PBEsol gives S_C in Ti₂CrCN₂ in P-3m1 (1 in 4) a lattice parameter a of 3.034 Å, a cell parameter along the c axis of 7.175 Å, an avg. dopant–NN distance (6 neighbors) of 2.309 Å and a ΔV/V (per-atom volumes) of 3.609 %.
PBE predicts that Ni₂Ge₃ in P-3m1 has a lattice parameter a of 4.017 Å, a cell parameter along the c axis of 5.395 Å, a theoretical density of 7.384 g/cm³, an average nearest-neighbor distance ⟨dNN⟩ of 2.505 Å and a minimum interatomic distance of 2.505 Å.
PBEsol predicts that N substituting for C (site 4 of 7) in 21R-SiC in R3m (4.76% N) has a lattice parameter a of 3.077 Å, a cell parameter along the c axis of 52.75 Å, an avg. dopant–NN distance (4 neighbors) of 1.907 Å and a ΔV/V (per-atom volumes) of -0.532 %.
PBE+D3(BJ) gives ZrSe₂ in P6₃/mmc a lattice parameter a of 3.663 Å, a cell parameter along the c axis of 12.61 Å, a theoretical density of 5.649 g/cm³, an average nearest-neighbor distance ⟨dNN⟩ of 2.704 Å and a mean interlayer d-spacing of 6.303 Å. In the lab, ZrSe2 (P-3m1) shows a density of 5.47 g/cm³.
r2SCAN+D3(BJ) gives Al_Ge in GeSiC₂ in P-6m2 (1 in 9) a lattice parameter a of 3.141 Å, a cell parameter along the c axis of 6.953 Å, an avg. dopant–NN distance (3 neighbors) of 1.892 Å and a ΔV/V (per-atom volumes) of -1.042 %.
r2SCAN predicts that MgZnGe₂O₆ in R3 has a lattice parameter a of 4.953 Å and a cell parameter along the c axis of 13.82 Å.
PBEsol predicts that Hf_Nb in NbReSi in P-62m (16.7% Hf) has a lattice parameter a of 6.832 Å, a cell parameter along the c axis of 3.309 Å, an avg. dopant–NN distance (11 neighbors) of 2.811 Å and a ΔV/V (per-atom volumes) of 0.927 %.
PBE predicts that Cu substituting for Pt in PtPdGeSi in P21/m (12.5% Cu) has a lattice parameter a of 5.712 Å, a unit cell dimension b of 3.607 Å, a cell parameter along the c axis of 6.193 Å, an avg. dopant–NN distance (10 neighbors) of 2.727 Å and a ΔV/V (per-atom volumes) of -0.390 %.
PBE predicts that Pr₂Ni₂I in P6₃/mmc has a lattice parameter a of 4.156 Å, a cell parameter along the c axis of 17.14 Å, a theoretical density of 6.814 g/cm³, an average nearest-neighbor distance ⟨dNN⟩ of 2.839 Å and an average nearest-neighbor distance around Ni (CN = 3) of 2.400 Å.
PBE gives F substituting for N in Ti4C3N in Pm-3m (1 in 4) a lattice parameter a of 4.328 Å, an avg. dopant–NN distance (6 neighbors) of 2.317 Å and a ΔV/V (per-atom volumes) of 1.346 %.
PBEsol gives GeSi₃C₃Sn in P3m1 a lattice parameter a of 3.367 Å and a cell parameter along the c axis of 11.34 Å.
PBEsol predicts that Ti substituting for In (site 1 of 3) in In3AlN4 in P3m1 (1 in 12) has a lattice parameter a of 3.414 Å, a cell parameter along the c axis of 11.15 Å, an avg. dopant–NN distance (4 neighbors) of 1.944 Å and a ΔV/V (per-atom volumes) of -0.936 %.
LDA gives beta-TaNO in P2₁/c a lattice parameter a of 4.921 Å, a unit cell dimension b of 4.995 Å, a cell parameter along the c axis of 5.139 Å, a theoretical density of 11.26 g/cm³, an average nearest-neighbor distance ⟨dNN⟩ of 2.011 Å and a lattice parameter β (conventional cell) of 99.91 °. When it is measured, a = 4.968, b = 5.037, c = 5.185 Å (powder, on the paper's own axes).
PBE gives ZrTiN2 in R-3m a lattice parameter a of 3.139 Å, a cell parameter along the c axis of 15.31 Å, a theoretical density of 6.369 g/cm³, an average nearest-neighbor distance ⟨dNN⟩ of 2.192 Å and a minimum interatomic distance of 2.167 Å.
PBEsol predicts that InGaN₂ in Cm has a lattice parameter a of 12.37 Å, a unit cell dimension b of 3.344 Å, a cell parameter along the c axis of 8.011 Å, a theoretical density of 6.619 g/cm³, an average nearest-neighbor distance ⟨dNN⟩ of 2.010 Å and a lattice parameter β (conventional cell) of 105.1 °.
PBE+D3(BJ) predicts that In_Mg in MgAl₂S₂Se₂ in R-3m (under -2.4% of biaxial strain in the (0001) plane (on the ordered crystal's own axes), 1 in 4) has a lattice parameter a of 3.694 Å, a cell parameter along the c axis of 38.09 Å, an avg. dopant–NN distance (6 neighbors) of 2.635 Å and a ΔV/V (per-atom volumes) of 0.756 %.
PBEsol gives Nb_Ta in TaMoCo₄ in F-43m (1 in 4) a lattice parameter a of 6.581 Å, an avg. dopant–NN distance (16 neighbors) of 2.761 Å and a ΔV/V (per-atom volumes) of 0.011 %.
PBE gives Ba_Sr in SrCeO₃ in P3m1 (1 in 6) a lattice parameter a of 3.877 Å, a cell parameter along the c axis of 6.135 Å, an avg. dopant–NN distance (7 neighbors) of 2.761 Å and a ΔV/V (per-atom volumes) of 1.906 %.
PBEsol gives Y₂GaAlN₄ in Cm a lattice parameter a of 12.44 Å, a unit cell dimension b of 3.490 Å, a cell parameter along the c axis of 6.052 Å, a theoretical density of 4.780 g/cm³, an average nearest-neighbor distance ⟨dNN⟩ of 1.989 Å and a lattice parameter β (conventional cell) of 119.1 °.
PBE+D3(BJ) gives Cl substituting for Te in In4TeSeS2 in P3m1 (1 in 4) a lattice parameter a of 4.008 Å, a cell parameter along the c axis of 16.59 Å, an avg. dopant–NN distance (3 neighbors) of 2.723 Å and a ΔV/V (per-atom volumes) of -1.053 %.
LDA predicts that La₂Cl₃I₃ in Amm2 has a lattice parameter a of 9.240 Å, a unit cell dimension b of 4.280 Å and a cell parameter along the c axis of 11.96 Å.
PBE predicts that ferroelectric LiNbO₃ in R3c has a lattice parameter a of 5.183 Å, a cell parameter along the c axis of 14.00 Å, a theoretical density of 4.524 g/cm³, an average nearest-neighbor distance ⟨dNN⟩ of 1.923 Å and an average nearest-neighbor distance around Li (CN = 6) of 2.171 Å. In the lab, it shows a = 5.147, c = 13.856 Å (trigonal R3c, 298 K) and a density of 4700 kg/m³ (single crystal, trigonal 3m).
PBEsol gives As_C in In₄CN₃ in Pm-3m (1 in 4) a lattice parameter a of 4.743 Å, an avg. dopant–NN distance (6 neighbors) of 2.558 Å and a ΔV/V (per-atom volumes) of 4.181 %.
PBE+D3(BJ) predicts that Nb_Ta in TaWS₄ in P-6m2 (1 in 4) has a lattice parameter a of 3.226 Å, a cell parameter along the c axis of 12.02 Å, an avg. dopant–NN distance (6 neighbors) of 2.453 Å and a ΔV/V (per-atom volumes) of -0.149 %.